Simulation summary

Crystal & Symmetry & System & measured & Theory & Remark & Result \\
\hline
Y2Pt4InAl & - & (10-10) film, about 8 Å thick & - & LDA (VWN) & - & calculated band gap 0.0 eV \\
Ge5 La2 Pd3 & C2/c & neutral Ge-on-Pd antisite defect (5-fold site), 40-atom cell, chemical potentials of the pure elements & - & r2SCAN & - & ΔE$_f$ 1.9 eV \\
Ge2 Rh5 Si1 & Pbam & (100) slab, 13.4 Å thick film & - & r²SCAN+D3(BJ) & - & γ$_{surf}$ 2.1 J/m2 \\
Ba1 O6 Rh1 Sb1 & P312 & Pd incorporated on the Rh sublattice, 1 out of 6 & - & HSE06 & - & calculated maximum bandgap in the neighbourhood of the Fermi energy 0.836 eV; calculated ε(lowest unoccupied) − ε(highest occupied) 0.000 eV; net μ$_{spin}$ per cell 11 Bohr magnetons; largest on-site spin moment 1.157 Bohr magnetons \\
Bi1 Cs1 O2 & C2/c & neutral interstitial Cu atom, 32-atom cell, chemical potentials of the pure elements & - & HSE06 & - & ΔE$_f$ 1.8 eV \\
ZrNb2CN2 & P-3m1 & (10-10) surface, 10.9 Å film & - & r2SCAN & - & average DOS within approximately ±0.2 eV of the Fermi level 0.328 states/eV per atom \\
Ag1 Cu1 Hg1 S2 Se2 Sn1 & P1 & - & - & GAM & - & average volume per atom 27 Å^3/atom \\
Cs3MgH5 & I4/mcm & Sb substituting for Mg, 1 in 4 & - & HSE06 & doubtful: it includes the strain energy of another functional's geometry & ΔE$_{sub}$ 2.6 eV \\
Br6 Cd2 H6 S1 Se1 & P1 & - & - & MACE-MPA-0+D3(BJ) (machine-learned potential) & - & Hill-averaged shear modulus G$_H$ 5.56 GPa; isotropic Young's modulus in the Voigt–Reuss–Hill (VRH) scheme 14.64 GPa; largest normal-mode wavenumber at the simulation cell's Brillouin-zone center 2147 cm^-1; VRH Poisson's ratio 0.318 \\
Ge3 Ru2 & P$\bar{4}$c2 & Zn incorporated on the Ge sublattice (5-fold site), 1 out of 24 & - & vdW-DF-cx & doubtful: it includes the strain energy of another functional's geometry & ΔE$_{sub}$ 1.6 eV \\
K2IrBr6 & Fm-3m & (111) surface, 17.6 Å film & - & PBEsol & - & E$_{vac}$ − E$_F$ 5.8 eV \\
N1 Nb2 P1 & P6$_3$/mmc & Se incorporated on the P sublattice, x_Se = 12.5% & - & SCAN & - & average DOS within approximately ±0.4 eV of the Fermi level 0.508 states/eV per atom \\
Bi1 I1 Se1 & Pnma & (010) slab, 8.5 Å thick film & Bi1 I1 Se1 (Pnma): smallest direct gap 1.39 eV (film, room-temperature photoluminescence peak) & HSE06@PBE & - & calculated direct gap E$_g$,dir 2.720 eV \\
C1 N2 Ti2 V1 & I4/mmm & - & - & SevenNet-0 (machine-learned potential) & - & Hill-averaged shear modulus G$_H$ 107.0 GPa; isotropic Young's modulus in the Voigt–Reuss–Hill (VRH) scheme 285.8 GPa; C11 427.7 GPa; C12 263.2 GPa; C13 172.5 GPa; C33 526.1 GPa \\
Au1 Ga1 Se2 & Pna2$_1$ & (010) slab, 12.8 Å thick film & - & LDA & - & ionisation energy 5.8 eV \\
Pd2 Sn3 Sr3 & C2/m & - & - & PBEsol & - & K$_0$ 44 GPa \\